DFT results

r2SCAN meta-GGA gives CdGa4As4S [R3m] a volume of 23.2 Å³ per atom.
MACE-MPA-0 (machine-learned potential) gives InAl3N4 [P3m1, #156] a volume of 11.9 Å³ per atom.
DFT (PBE) gives Pt3W [I4/mmm, #139] a volume of 15.5 Å³ per atom.
DFT (PBEsol) predicts that Ga2InScO6 [R3, #146] has a volume of 10.8 Å³ per atom.
PET-OMat-S (machine-learned potential) gives AlGa4As5 [I-4, #82] a volume of 23.8 Å³ per atom.
DFT (PBEsol) predicts that BiMnSe2I [C2/m, #12] has a volume of 26.4 Å³ per atom.
DFT (PBE) gives Al2PAs [R3m, #160] a volume of 22.2 Å³ per atom.
Experimentally, TiO2 (P42/mnm) has a volume of 10.39 Å³/atom (300 K, diffraction). PET-MAD-S 1.6 (machine-learned potential) predicts that titania [P4_2/nmc, #137] has a volume of 9.9 Å³ per atom.
When Sb2SeTe2 (R-3m) is measured, the volume is 30.32 Å³/atom (302 K, diffraction). PBE+D3(BJ) predicts that Sb2SeTe2 [R3m] has a volume of 29.4 Å³ per atom.
DFT (PBE) gives Mo4Ti [I4/m, #87] a volume of 15.7 Å³ per atom.
DFT (PBE) predicts that PdPt3Sb8 [R-3, #148] has a volume of 23.4 Å³ per atom.
DFT (PBE) gives Fe3Co3LiSi2Ge2 [R3m, #160] a volume of 12.1 Å³ per atom.
In experiments on AgBaAs (P63/mmc), the volume is 27.32 Å³/atom (diffraction). DFT-LDA gives AgBaAs [P6_3/mmc, #194] a volume of 25.8 Å³ per atom.
In experiments on InSb (F-43m), the volume is 33.98 Å³/atom (diffraction). DFT (PBE) gives indium(III) antimonide [I-4m2, #119] a volume of 36.6 Å³ per atom.
As measured, VO2 (P21/c) has a volume of 9.79 Å³/atom (diffraction). PET-OMat-S (machine-learned potential) gives vanadium(IV) oxide [Pnma, #62] (remark: doubtful: it relaxed to a cell whose proportions differ from the given one's by over 8%) a volume of 16.6 Å³ per atom.
SevenNet-0 (machine-learned potential) predicts that Si3CGe2 [I-4m2, #119] (remark: doubtful: it relaxed to a cell whose proportions differ from the given one's by over 8%) has a volume of 16.8 Å³ per atom.